We ran r2SCAN+rVV10 on monoclinic O3 Pt1 Si1 (space group #12) and found that its volume per atom is 12 A^3/atom.

We ran DD-r2SCANH on MgZnO2 (space group P4/mmm) (at 15 GPa) and found that its theoretical direct gap E_g,dir is 6.605 eV. In the lab, MgZnO2 (alloy, P63mc) shows a band gap of 4.5 eV (film).

We ran DFT-HSE06 on Cs2NaCdF6 (space group Fm-3m) (+3.6% biaxial strain in the (001) plane) and found that its DOS within ~0.2 eV of E_F is 0.530 states/eV per atom, its E_strained − E_unstrained is 2.681 meV per atom and its mean in-plane normal stress in the tension-positive convention is 1.619 GPa.

When hexagonal Au1 Ca1 Si2 (space group #194) is calculated with MACE-MPA-0 (machine-learned potential), the volume per atom is 20 A^3/atom.

We ran optB88-vdW on trigonal Al4 As1 In2 Sb5 (space group #156) and found that its volume per atom is 31 A^3/atom.

When monoclinic Ca2 Co4 Ge4 Lu1 Y1 (space group #12) is calculated with N12, the volume per atom is 18 A^3/atom.

We ran DD-PBE0 on K2GaScO4 (space group P2/m) and found that its theoretical E_gap is 5.9 eV.

We ran DFT (LDA) on tetragonal Ba3 Ca1 Se4 (space group #123) and found that its theoretical direct gap E_g,dir is 1.761 eV.

When trigonal As2 Bi2 Ti1 Zr3 (space group #156) (on the lattice of Zr3TiBi2P2) is calculated with DFT-PBEsol (remark: without LO-TO splitting), the highest phonon wavenumber at q = 0 (without LO–TO splitting) is 308 cm⁻¹.

When SnZn4Se5 (space group I-4m2) is calculated with optB88-vdW, the m_h* (harmonic average over directions) is 0.805 m_0.

When Sr3CaN2F2 (space group R-3m) is calculated with r2SCAN+D3(BJ)-ATM, the electron effective mass m* is 0.40 m_0.

When Pt3Au5 (space group R-3m) is calculated with DFT-r2SCAN, the density is 19.64 g/cc, the a is 5.676 Å and the mean bond length between the Au site and its 12 nearest neighbours is 2.864 Å.

We ran LAK on rhombohedral B3 Cr1 (space group #166) and found that its volume per atom is 8 A^3/atom.

We ran DFT-PBEsol on tetragonal Ag1 Al2 Au1 La8 (space group #139) (+4.5% shear strain between [100] and [001]) (remark: without LO-TO splitting) and found that its highest phonon wavenumber at q = 0 (without LO–TO splitting) is 226 cm⁻¹.

We ran rVV10 on ICl3 (space group P-1) (at 2 GPa) and found that its volume per atom is 27 A^3/atom. In the lab, ICl3 (P-1) at ambient pressure shows a volume of 30.47 Å³/atom (diffraction).

We ran CHGNet 0.3.0 (machine-learned potential) on triclinic La1 Ni1 O4 (space group #2) and found that its wavenumber of the lowest-lying optical phonon at the Brillouin zone centre (negative if imaginary) is 70.35 cm⁻¹.

When orthorhombic Ga3 La1 Rh1 (space group #42) is calculated with HISS, the DOS within ~0.4 eV of E_F is 0.449 states/eV per atom.

When tetragonal Cr1 Hf4 (space group #87) (on the lattice of Hf4W) is calculated with DFT (LDA), the theoretical E_gap is 0.0 eV.

We ran HSE12s on orthorhombic Ag2 Ge1 Si1 Sr1 (space group #42) and found that its theoretical E_gap is 0.0 eV.

We ran PET-OMAD-S (machine-learned potential) on YLuSbTe (space group C2/m) and found that its elastic-constant Debye temperature T_D is 171.1 K.

We ran DFT-PBEsol on orthorhombic C1 Ti6 (space group #65) (on the lattice of Ti6O) and found that its e-ph coupling constant is 0.402 and its electron mean free path at room temperature is 2.901 nm.

We ran DFT-r2SCAN on Zr3WN4 (space group Pmm2) and found that its ρ(300 K) is 47 μΩ-cm.

When Ta2Si (space group I4/mcm) (+2.4% uniaxial strain along [100]) is calculated with LDA (VWN), the DOS within ~0.2 eV of E_F is 0.568 states/eV per atom.

When rhombohedral Ir4 Ni1 Si2 (space group #166) (+4.5% biaxial strain in the (0001) plane) is calculated with DFT-HSE06, the volume per atom is 14 A^3/atom.

We ran M06-2X on ZnPbBr4 (space group P2/m) and found that its theoretical E_gap is 5.7 eV.

When Al5P4As (space group I-4m2) is calculated with DFT-PBEsol (remark: without LO-TO splitting), the highest phonon wavenumber at q = 0 (without LO–TO splitting) is 466 cm⁻¹.

We ran DFT-r2SCAN on stannite Cu2MnSnS4 (space group I-42m) (+1% biaxial strain in the (110) plane) and found that its volume per atom is 21 A^3/atom.

When cubic Ba1 F6 Sn1 (space group #225) (-1.6% biaxial strain in the (001) plane) is calculated with DFT-HSE06, the volume per atom is 23 A^3/atom.

We ran DFT-r2SCAN on hexagonal Au1 Ni3 Sn2 (space group #191) (on the lattice of Ni3InSn2) and found that its theoretical E_gap is 0.0 eV.

When C54 RuAl₂ (+0.5% biaxial strain in the (100) plane) is calculated with DFT-PBEsol, the wavenumber of the lowest-lying optical phonon at the Brillouin zone centre (negative if imaginary) is 133.1 cm⁻¹.

We ran optB88-vdW on TaMoIrPt (space group Pmmm) and found that its formation enthalpy is -0.5 eV per atom.

When Ca2MgNP (space group P4/mmm) is calculated with DFT-HSE06, the theoretical E_gap is 0.3 eV.